DFT results

- VCo5Cu2 (#139): SevenNet-0 (machine-learned potential) volume 11.3 Å³ per atom
- Ge (#96), +3% biaxial strain in the (100) plane: r2SCAN volume 22.0 Å³ per atom; vs measured: unstrained Ge (P43212): volume 20.45 Å³/atom (diffraction)
- Pd2CuIn (#123): HSE06 volume 15.4 Å³ per atom
- CaAlBr6 (#225): PBEsol volume 37.2 Å³ per atom
- AlHf2NbO8 (#119), -2.4% biaxial strain in the (001) plane: SevenNet-l3i5 (machine-learned potential) volume 12.0 Å³ per atom
- Sc4Sn3Ge (Pmm2), -1% uniaxial strain along [001]: PBEsol volume 21.7 Å³ per atom
- In4Sn4Bi3Sb (#215), at 2 GPa: PBEsol volume 30.8 Å³ per atom
- CaGa2Sb (#123): r2SCAN volume 23.0 Å³ per atom
- LaY3Ag2 (#123), +2.4% uniaxial strain along [110]: r2SCAN volume 28.1 Å³ per atom
- Ga5N2P2As (Imm2), -1% uniaxial strain along [010]: MACE-MPA-0 (machine-learned potential) volume 17.2 Å³ per atom
- Cd3ZnS3Te (#156), -2% uniaxial strain along [11-20]: SevenNet-0+D3(BJ) (machine-learned potential) volume 25.6 Å³ per atom
- NbMoAl6 (P4/mmm): r2SCAN+rVV10 volume 15.2 Å³ per atom
- LaPt2Ge2 (#129): r2SCAN volume 19.5 Å³ per atom
- Hf2AlO5 (#63): MACE-MPA-0 (machine-learned potential) volume 12.6 Å³ per atom
- La2FeO4 (I4/mmm): PBEsol volume 13.0 Å³ per atom
- W3InO9 (#183): PET-OMat-S (machine-learned potential) volume 14.7 Å³ per atom
- N (#20), at 1 GPa: PBEsol+D3 (remark: doubtful: it relaxed to a cell whose proportions differ from the given one's by over 8%) volume 16.2 Å³ per atom
- La2Ni2O5 (#15), at 6 GPa: PET-OMat-S (machine-learned potential) volume 12.5 Å³ per atom
- Ca2HgO3 (#71): r2SCAN+D3(BJ) volume 13.8 Å³ per atom
- WNb4 (C2/m): MACE-MPA-0 (machine-learned potential) volume 17.8 Å³ per atom
- RhAgCu2 (#25): SevenNet-0 (machine-learned potential) volume 14.2 Å³ per atom
- C2H6O6 (P21/c): optPBE-vdW (remark: doubtful: it relaxed to a cell whose proportions differ from the given one's by over 8%) volume 8.8 Å³ per atom; vs measured: volume 8.77 Å³/atom (diffraction)
- stannite Cu2ZnSiTe4, +3% biaxial strain in the (110) plane: AM05 volume 27.3 Å³ per atom
- Ge2Si3C2 (#160): r2SCAN volume 15.0 Å³ per atom
- In3P2Sb (#139): r2SCAN-L volume 23.6 Å³ per atom
- Cd5MgSSe5 (#156): r2SCAN volume 27.9 Å³ per atom
- Y3Co2Sn3 (#12): MACE-MPA-0 (machine-learned potential) volume 22.4 Å³ per atom
- TiSeS4 (P2/m), -2.4% biaxial strain in the (100) plane: HSE06+D3 volume 19.6 Å³ per atom
- HfPo (#216): PET-MAD-S 1.6 (machine-learned potential) volume 36.3 Å³ per atom; vs measured: HfPo (P63/mmc): volume 23.95 Å³/atom (diffraction)
- Pb (Im-3m): MEAM (force field) volume 27.7 Å³ per atom; vs measured: Pb (Fm-3m): volume 30.32 Å³/atom (diffraction)
- HfO (P-62m), -1% uniaxial strain along [11-20]: HSE06 volume 12.4 Å³ per atom
- LaYNi4Ga2 (P-6m2), +2.4% biaxial strain in the (0001) plane: r2SCAN volume 17.7 Å³ per atom